First-principles data

With DFT-PBE, we obtain for ordered W0.5Mo0.5Si2 (C2/m, monoclinic) (biaxial ε∥ = +2.25%, (001) plane) a cell volume per atom of 14.1 Å3/atom.
Measurements on ZrTe (P-6m2) find a volume of 23.63 Å³/atom (diffraction). With DFT-PBEsol, we obtain for zirconium monotelluride (ZrTe) (Fm-3m, cubic) a cell volume per atom of 24.2 Å3/atom.